Computed values

- Mg2S3SeZn2 (space group Cmm2): GAM E_f -0.80 eV atom⁻¹
- InSnTe2 (space group P4/mmm): HSE06 hybrid DFT (remark: doubtful: it includes the strain energy of another functional's geometry) E_f -0.30 eV atom⁻¹
- SeTeZr (space group P1), P1 ordering, 54% unlike pairs: HSE06 hybrid DFT (remark: doubtful: it includes the strain energy of another functional's geometry) E_f -1.13 eV atom⁻¹
- HfSTe (space group P2/m): PET-MAD-S 1.6 (machine-learned potential) (remark: doubtful: it includes the strain energy of another functional's geometry) E_f -1.41 eV atom⁻¹
- RuRhCo6 (space group Pmm2): r2SCAN meta-GGA (remark: doubtful: it includes the strain energy of another functional's geometry) E_f 0.11 eV atom⁻¹
- AlLuO3 (space group R3m): SevenNet-0+D3(BJ) (machine-learned potential) E_f -3.30 eV atom⁻¹
- CrGeMn2S6 (space group R3): r2SCAN meta-GGA (remark: doubtful: it includes the strain energy of another functional's geometry) E_f -0.61 eV atom⁻¹
- CrNi5P (space group P4/mmm): MACE-MPA-0 (machine-learned potential) E_f -0.19 eV atom⁻¹
- Ba3HfO7Sn (space group I4mm): MS-PBEl (remark: doubtful: it includes the strain energy of another functional's geometry) E_f -2.77 eV atom⁻¹
- AsO6SbSr (space group P-31c): r2SCAN meta-GGA E_f -2.05 eV atom⁻¹
- Br6GeSr (space group Fm-3m): SevenNet-0 (machine-learned potential) E_f -1.16 eV atom⁻¹
- NiPt3Si4Sr2 (space group P-4m2): r2SCAN+rVV10 E_f -0.87 eV atom⁻¹
- Hf2SSe7Ta2 (space group P3m1): r2SCAN+D3(BJ) E_f -1.24 eV atom⁻¹
- AsSbSiZn (space group I212121): HSE06 hybrid DFT E_f -0.13 eV atom⁻¹
- Hg6Se5Te (space group P1): HSE06 hybrid DFT (remark: doubtful: it includes the strain energy of another functional's geometry) E_f -0.24 eV atom⁻¹
- In3Rh (space group Pnma): optB88-vdW (remark: doubtful: it includes the strain energy of another functional's geometry) E_f -0.20 eV atom⁻¹
- KNaPuCl6 (space group Cm): r2SCAN meta-GGA (remark: doubtful: it includes the strain energy of another functional's geometry) E_f -2.12 eV atom⁻¹
- RhPt5 (space group P4/mmm): DFT (PBEsol) E_f -0.01 eV atom⁻¹
- Li2SnF6 (space group R3): DFT-LDA (remark: doubtful: it includes the strain energy of another functional's geometry) E_f -2.90 eV atom⁻¹
- Cs2PdHg2Cl8 (space group C2/m): r2SCAN meta-GGA (remark: doubtful: it includes the strain energy of another functional's geometry) E_f -1.28 eV atom⁻¹
- BaInCuTe2Se (space group Cmc21): r2SCAN meta-GGA E_f -0.92 eV atom⁻¹
- AuSn (space group Pm-3m): PET-OMat-S (machine-learned potential) E_f -0.08 eV atom⁻¹ [experimental value: AuSn (P63/mmc): formation enthalpy = -30.5 kJ/mol, or -0.158 eV per atom (at 273 K, by metal solution calorimetry)]
- LuSe2Tl (space group R-3m): DFT (PBEsol) E_f -1.30 eV atom⁻¹
- Au3Ta (space group Pmmn): vdW-DF2 E_f 0.07 eV atom⁻¹
- AuAgBr6 (space group P312): r2SCAN meta-GGA E_f -0.25 eV atom⁻¹
- Al3AsInSb3 (space group Pmm2): r2SCAN meta-GGA E_f -0.30 eV atom⁻¹
- Sc2Te2S (space group R-3m): rev-vdW-DF2 E_f -1.46 eV atom⁻¹
- PtTe4Ti (space group P2/m): r2SCAN+rVV10 (remark: doubtful: it includes the strain energy of another functional's geometry) E_f -0.54 eV atom⁻¹
- N2OTi2 (space group P-3m1): RPA@r2SCAN E_f -1.74 eV atom⁻¹
- AgAl3P2Se2 (space group P-4m2): PET-OMat-S (machine-learned potential) E_f -0.61 eV atom⁻¹
- In3AsS3 (space group P21/m): HSE06 hybrid DFT E_f -0.42 eV atom⁻¹
- F6FeGe2 (space group P-1): rev-vdW-DF2 E_f -2.09 eV atom⁻¹